r²SCAN+rVV10 gives AgCd4Al(BF4)4F10 (P-1) a crystallographic density Dx of 4.17 g/cm^3, a formation energy ΔEcp relative to the most competing phases of 42 meV/atom and an E_coh per atom of 4.41 eV per atom. hybrid DFT (HSE06) gives triclinic Li2Mo3S4 (P1) a theoretical lowest direct bandgap of 2.29 eV and a theoretical band gap including spin-orbit coupling of 2.16 eV. hybrid DFT (HSE06) predicts that orthorhombic MgBe3S4 (Pmn21) has a theoretical lowest direct bandgap of 5.12 eV, a crystallographic density Dx of 2.31 g/cm^3 and a formation energy ΔEcp relative to the most competing phases of 53 meV/atom. r²SCAN+rVV10 gives the (101) tetragonal Hg2SnS4 surface (I-4) (remark: may be polar) a surface formation energy of 0.54 J m⁻². DFT (r2SCAN) predicts that Rb3MgAu10 (P2/m) has an E_form of -0.27 eV per atom. r²SCAN+rVV10 predicts that tetragonal Li12HgCd5S12 (P-42m) has a V/N of 19.2 Å3/atom. DFT (r2SCAN) predicts that the (110) surface of Zn7Be24GeTe32 (P-43m) has a surface formation energy of 0.32 J m⁻². DFT (r2SCAN) gives cubic ScZrOs2 (Fm-3m) a V/N of 16.9 Å3/atom. DFT (r2SCAN) predicts that the (100) monoclinic Ru2Ir2Si3As surface (P21/c) has a workfunction of 5.01 eV. DFT (r2SCAN) gives the (100) orthorhombic BaSiS3 surface (Pnma) a surface formation energy of 0.43 J m⁻². DFT (r2SCAN) gives rhombohedral Hg3CdSn4(BO3)8 (R-3) a high-frequency dielectric constant ε∞ (r2SCAN) of 3.66. r²SCAN+rVV10 predicts that tetragonal Li5SbTe (P4/mmm) has an E_form of -0.89 eV per atom. r²SCAN+rVV10 predicts that the (20-1) surface of Rb2CrSe3 (C2/m) has a surface formation energy of 0.26 J m⁻². r²SCAN+U gives tetragonal iron orthotantalate (I41md) a shear modulus of 104 GPa and a Young's modulus of 271 GPa. Experiment gives NiSi2 (Fm-3m) a volume of 13.17 Å³/atom (diffraction). DFT (r2SCAN) gives fluorite-type nickel disilicide a V/N of 13.0 Å3/atom. hybrid DFT (HSE06) gives MgMo3Se4 (P1) a theoretical lowest direct bandgap of 1.89 eV and a theoretical band gap including spin-orbit coupling of 1.75 eV. G0W0 from r²SCAN, before the exciton predicts that Rb2CaSnO4 (Pbcm) has a one-shot GW bandgap before subtracting the exciton binding energy of 5.05 eV. DFT (r2SCAN) gives tetragonal Hf7Nb2N9 (I4mm) a crystallographic density Dx of 12.60 g/cm^3, a formation energy ΔEcp relative to the most competing phases of 57 meV/atom, an E_coh per atom of 7.36 eV per atom and a total density of states (TDOS) at EF of 0.34 per eV per atom. r²SCAN+rVV10 gives Va_Te^× in rhombohedral Na2Ba3HgPo2Te2 (R-3m) (Te-rich limit) a formation energy of 4.75 eV. DFT (r2SCAN) gives Sr4CuAsS3 (P63/mmc) an E_form of -1.95 eV per atom. r²SCAN+rVV10 predicts that orthorhombic Cs2Rb2PdTe2Cl2 (Cmmm) has a shear modulus of 8 GPa and a Young's modulus of 22 GPa. RPBE against the same structure relaxed again predicts that CsCl-type NiGa (compare: structure) has a RPBE energy above the lower-energy polymorph in the attempt's report of 54 meV/atom. Experiment gives WO3 (P21/c) a static permittivity of 300. DFT (r2SCAN) predicts that monoclinic tungstia (P21/c) has an εs of 86.7. DFT (PBEsol) gives CaCu2O4 (Ccce) a total magnetic moment per atom of 0.00 μB/atom.